First-principles data

compound & space group & case & lab value & theory & remark & result \\
\hline
orthorhombic ordered Sn0.5Ge0.5O2 & Pmmm & - & - & hybrid DFT (HSE06) & - & calculated VBM–CBM gap 2.80 eV \\
hexagonal Ga2Sr & P6_3/mmc & - & - & DFT (PBEsol) & - & crystal density 5.387 g/cm³; mean NN distance 2.829 angstrom; lattice constant a 4.552 angstrom; c-axis length 7.802 angstrom; mean distance between the strontium site and the 14 closest atoms 3.369 angstrom \\
hexagonal InZr4C2S & P-6m2 & - & - & r²SCAN+D3(BJ)-ATM & - & E_form -1.26 eV/atom \\
monoclinic CsI2 & C2/m & (100) in-plane biaxial strain of +1% & - & DFT (r2SCAN) & - & calculated VBM–CBM gap 1.89 eV \\
monoclinic Zn3AsCl2I & Pm & - & - & PBEsol+D3(BJ) & doubtful & average high-frequency dielectric constant 5.392; isotropically averaged refractive index n(λ → ∞) 2.322 \\
rhombohedral W2HfC2 & R-3m & - & - & PET-MAD-S 1.6 (machine-learned potential) & - & E_form -0.47 eV/atom \\
orthorhombic InCu2La2 & Immm & - & - & DFT (r2SCAN) & - & bulk elastic modulus 62 GPa \\
trigonal SnSb4Te7 & P-3m1 & - & - & rVV10 & - & minimum optical phonon frequency ω_min at the Γ point (imaginary modes negative) 17.90 cm⁻¹ \\
tetragonal Sn2Ru & I4/mcm & - & volume = 19.37 Å³/atom (diffraction) & DFT (PBEsol) & - & volume 19.2 A^3/atom \\
tetragonal AuLa5S8 & I-4 & - & - & TASK & - & electron band mass 0.74 m₀ \\
hexagonal CrC2 & P6/mmm & at the lattice parameters of CrB2 & - & DFT (r2SCAN) & - & mean NN distance 1.914 angstrom; mean distance between the carbon site and the 3 closest atoms 1.721 angstrom \\
lithium niobate-type TiMgO3 & - & - & TiMgO3 (R-3): volume = 10.25 Å³/atom (diffraction) & rSCAN & - & volume 10.1 A^3/atom \\
PbSi7 & Cmm2 & - & - & DFT (PBEsol) & - & N(E) within ~0.2 eV of EF 0.119 states/eV per atom \\
trigonal OsBaAsO6 & P312 & - & - & GAM & not the ground state & calculated VBM–CBM gap 0.00 eV \\
trigonal Fe2DyO6 & P-31m & - & - & DFT (r2SCAN) & - & volume 11.0 A^3/atom \\
rhombohedral Zn4HgSSe4 & R3m & - & - & r²SCAN+rVV10 & - & E_form -0.71 eV/atom \\